TiPd4 (I4/m) | MACE-MPA-0 (machine-learned potential) | formation energy per atom: -0.50 eV/atom
PtAu2Al (I-4m2) | RPA@r2SCAN (remark: doubtful: it includes the strain energy of another functional's geometry) | formation energy per atom: -0.36 eV/atom
RhAlBr6 (C2) | SevenNet-0+D3(BJ) (machine-learned potential) | formation energy per atom: -1.01 eV/atom
AuAsO$_4$ (C2/c) | DFT (LDA) | formation energy per atom: -0.90 eV/atom
ordered Sc$_{0.8}$Al$_{0.2}$N (I4/m) | DFT-r2SCAN | formation energy per atom: -1.96 eV/atom
MgAt2 (P42/nmc) | optB86b-vdW | formation energy per atom: -0.98 eV/atom
ZnBeTeS (Cm) | DFT-r2SCAN | formation energy per atom: -0.73 eV/atom
Zr3STe5 (P3m1) | DFT (LDA) | formation energy per atom: -1.02 eV/atom
WRh5 (P-62m) | DFT-HSE06 | formation energy per atom: -0.23 eV/atom
ordered PbS$_{0.5}$Se$_{0.25}$Te$_{0.25}$ (P4mm) | DFT (LDA) | formation energy per atom: -0.48 eV/atom
Al3BP3Sb (Pmm2) | AM05 (remark: doubtful: it includes the strain energy of another functional's geometry) | formation energy per atom: -0.14 eV/atom
YMg$_2$ (I4/mmm) | DFT-PBEsol | formation energy per atom: -0.05 eV/atom; vs measured: YMg2 (P63/mmc): formation enthalpy -36.01 kJ/mol (calorimetry)
SnMg (Pm$\bar{3}$m) | DFT-HSE06 (remark: doubtful: it includes the strain energy of another functional's geometry) | formation energy per atom: -0.05 eV/atom
ordered Bi$_2$S$_{0.5}$Se$_{1.5}$Te (R3m) | PBEsol+D3(BJ) (remark: doubtful: it includes the strain energy of another functional's geometry) | formation energy per atom: -0.30 eV/atom
BaAgGa6 (P4/mmm) | DFT-r2SCAN | formation energy per atom: -0.32 eV/atom
ordered In$_{0.5}$Ga$_{0.5}$AsO$_4$ (Immm) | DFT-r2SCAN | formation energy per atom: -1.51 eV/atom
Nb$_4$C$_3$ (I4/mmm) | DFT-HSE06 (remark: doubtful: it includes the strain energy of another functional's geometry) | formation energy per atom: -0.67 eV/atom
ordered AgGa$_{0.5}$Al$_{0.5}$O$_2$ (Pmma) | BLYP+D3 | formation energy per atom: -1.87 eV/atom
CdTe (R3m) | DFT (LDA) (remark: doubtful: it includes the strain energy of another functional's geometry) | formation energy per atom: -0.32 eV/atom; vs measured: CdTe (F-43m): formation enthalpy -92.47 kJ/mol
In$_2$NiIrMg$_4$ (P$\bar{6}$m2) | optB88-vdW (remark: doubtful: it includes the strain energy of another functional's geometry) | formation energy per atom: -0.26 eV/atom
VMgAsO$_2$F$_8$ (Cm) | HSE06+D3(BJ) | formation energy per atom: -2.52 eV/atom
Ga$_2$ZnMgSr (I$\bar{4}$m2) | MACE-MPA-0 (machine-learned potential) | formation energy per atom: -0.35 eV/atom
BaMgAg2Au (Imm2) | DFT-r2SCAN | formation energy per atom: -0.37 eV/atom
V$_2$ZrN (P4/nmm) | DFT-PBEsol | formation energy per atom: -0.95 eV/atom
ordered Cs$_{1.5}$Rb$_{0.5}$PdTe$_{1.5}$Se$_{0.5}$ (P1) | DFT (LDA) (remark: doubtful: it includes the strain energy of another functional's geometry) | formation energy per atom: -0.83 eV/atom
In2AlAs2Bi (Cm) | PET-OMat-S (machine-learned potential) | formation energy per atom: -0.16 eV/atom
LaCuGe3 (I4mm) | DFT-r2SCAN | formation energy per atom: -0.44 eV/atom
Al$_5$Zn$_3$Sr$_2$ (P$\bar{4}$m2) | WC | formation energy per atom: -0.26 eV/atom
La$_6$As$_3$PSe$_2$ (C2) | optB88-vdW (remark: doubtful: it includes the strain energy of another functional's geometry) | formation energy per atom: -1.84 eV/atom
MoTa$_5$CN$_5$ (P3m1) | DFT-r2SCAN | formation energy per atom: -1.02 eV/atom
Sc$_3$Sb$_2$S (P$\bar{3}$m1) | r2SCAN+SOC | formation energy per atom: -1.42 eV/atom
Ga$_2$Ti$_2$La (I4/mmm) | DFT-PBEsol | formation energy per atom: -0.38 eV/atom